Computed values

AlHfO6Sr2 (space group Fm-3m) by PBEsol → volume 12.2 Å3/atom
A15 PtTi3, (111) in-plane biaxial strain of +2%, no out-of-plane cell relaxation by MS-B86bl → mean density of states in a window of roughly ±0.2 eV centred on E_F 1.272 states/eV per atom, energy relative to the unstrained structure 12.49 meV/atom, avg. in-plane stress (+ = tension) 6.767 GPa
WMoPt2 (space group P4/mmm), on the lattice of WMoRh2 by SOGGA (remark: without LO-TO splitting) → highest-frequency Γ mode without LO–TO splitting 254 cm-1
F6GaV (space group R-3), (0001) in-plane biaxial strain of +2.25%, no out-of-plane cell relaxation by TM → magnetic moment per atom 0.25 μB per atom
ZrAgZn (space group P-6m2) by r2SCAN-L (remark: doubtful) → mean density of states in a window of roughly ±0.2 eV centred on E_F 0.645 states/eV per atom
Cu2LuMg (space group Fm-3m) by SevenNet-l3i5 (machine-learned potential) → softest optical mode frequency at q = 0 (negative if unstable) 104.3 cm-1
TiTaCu (space group P4/nmm) by vdW-DF-cx → volume 15.3 Å3/atom
PdPtTe2 (space group C2/m) by PBEsol → volume 21.2 Å3/atom
Ga2AlAsSe2S (space group Cm) by LDA → volume 22.9 Å3/atom
N6Zn (space group C2) by DSH → theoretical bandgap 6.91 eV
GeLi2Se4Zn (space group I-42m) by PBEsol → volume 22.6 Å3/atom; vs measured: GeLi2Se4Zn (Pc): volume = 23.15 Å³/atom (296 K, diffraction)
Mg6S5Te (space group Pm) by r2SCAN → conduction-band effective mass 0.27 m_e